Simulation summary

At the WC level, ordered Hf₁.₅Zr₀.₅C [Pm, no. 6] (-1% uniaxial deformation along [010]) shows a computed Eg of 0.0 eV.
At the WC level, AgAlS2 [Pna21] shows a computed Eg of 2.0 eV. As measured, AgAlS2 (I-42d) has a band gap of 3.13 eV (single crystal, room-temperature gap).
At the PBEsol level, InBSb₂ [R3m, no. 160] shows a computed Eg of 0.0 eV.
According to PBEsol+DMFT, hafnium zirconium nickel silicide (Hf₂ZrNiSi₄) [Pmm2, no. 25] has a computed Eg of 0.0 eV.